DFT results

At the PBEsol level, K2CdSe2O6 (R-3m) shows a volume of 16.2 Å³ per atom. In experiments on it, the volume is 16.14 Å³/atom (298 K, diffraction).
According to PBE, ordered ZnS$_{0.5}$Se$_{0.5}$ (R$\bar{3}$m) has a volume of 18.0 Å³ per atom.
According to SevenNet-0 (machine-learned potential), PtTiSi (F$\bar{4}$3m) ((001) in-plane biaxial strain of -0.8%) has a volume of 17.1 Å³ per atom.
At the rev-vdW-DF2 level, Ru$_{6}$MoNb (P4/mmm) ((001) in-plane biaxial strain of +2%) shows a volume of 14.6 Å³ per atom.
At the SCAN level, omega-phase Nb shows a volume of 18.2 Å³ per atom. When Nb (Im-3m) is measured, the volume is 18.07 Å³/atom (diffraction).
According to PBE+D3, ceria (CeO2) (Fm-3m) has a volume of 13.4 Å³ per atom. Experiment gives it a volume of 13.20 Å³/atom (diffraction).
According to PBEsol, ordered Rb$_{0.5}$Li$_{0.5}$Au (P4/mmm) (P = 2 GPa) has a volume of 20.5 Å³ per atom.
At the PBE level, LuAu2 (I4/mmm) shows a volume of 20.3 Å³ per atom.
At the PET-MAD-S 1.6 (machine-learned potential) level, TiSi$_{4}$C$_{5}$ (I$\bar{4}$m2) shows a volume of 10.9 Å³ per atom.
According to vdW-DF-C09, NiIr$_{2}$Pd$_{3}$Si$_{3}$ (Pm) has a volume of 13.6 Å³ per atom.
According to rigid-ion Morse (force field), ZrTi3O8 (P2/m) (+3% biaxial strain in the (100) plane) has a volume of 11.4 Å³ per atom.
According to PET-OMat-S (machine-learned potential), FeNbB (Fmmm) has a volume of 11.5 Å³ per atom. Measurements on FeNbB (P-62m) find a volume of 11.22 Å³/atom (diffraction).